| crystal | space group | case | theory | remark | result | observed |
|---|---|---|---|---|---|---|
| BiBaLi | P-6m2, #187 | - | GGA-PBE | without LO-TO splitting | highest optical phonon frequency at Γ 348 1/cm | - |
| Cu2Ni3Sn2 | Cm | +2.4% biaxial strain in the (100) plane | GGA-PBE | - | average volume per atom 15.5 Å^3/atom | - |
| TaSiC2 | P3m1, #156 | - | MACE-MPA-0 (machine-learned potential) | without LO-TO splitting | highest optical phonon frequency at Γ 988 1/cm | - |
| rock-salt CdS | Fm-3m, #225 | +1.5% isotropic strain within the (001) plane | r²SCAN | - | average volume per atom 20.7 Å^3/atom | unstrained CdS (F-43m): volume = 24.81 Å³/atom (diffraction) |
| SnSiC2 | P-4m2, #115 | under uniaxial strain of +0.8% in the [100] direction | HSE | - | theoretical direct band gap 2.670 eV | - |
| CoLiCs2F6 | P-3m1, #164 | - | PBE+U | - | net magnetization 0.40 μB per atom | - |
| GaAuSeTe | P4mm, #99 | - | PET-OMat-S (machine-learned potential) | - | enthalpy of formation -0.06 eV/atom | - |
| Sn2CuAg2Ni3 | Pm, #6 | - | MACE-MPA-0 (machine-learned potential) | - | minimum optical phonon frequency ω_min at the Γ point (imaginary modes negative) 51.86 1/cm | - |
| tetragonal CaCl2 | - | - | r²SCAN | - | hole effective mass mh* harmonically averaged over directions 2.137 mₑ; melting point 994.3 K | melting point = 1045 K (quoted from Patnaik) |
| ScInO3 | P3m1, #156 | +2.4% isotropic strain within the (11-20) plane | GGA-PBEsol | - | theoretical direct band gap 2.080 eV | - |
| PtNiSi2 | P4mm | +2% uniaxial strain along [100] | r²SCAN | - | c-axis length 4.827 angstrom; mass density 9.814 g/cm3; mean nearest-neighbor separation 2.345 angstrom; shortest center-to-vertex distance in the Ni coordination polyhedron 2.295 angstrom; distance from nickel to the furthest atom in its first coordination sphere 2.835 angstrom; average lateral strain -0.800 % | - |
| FeAg2Si2O6 | Fdd2, #43 | - | PBE+U | - | highest spin magnetic moment among all atomic sites 3.720 Bohr magnetons | - |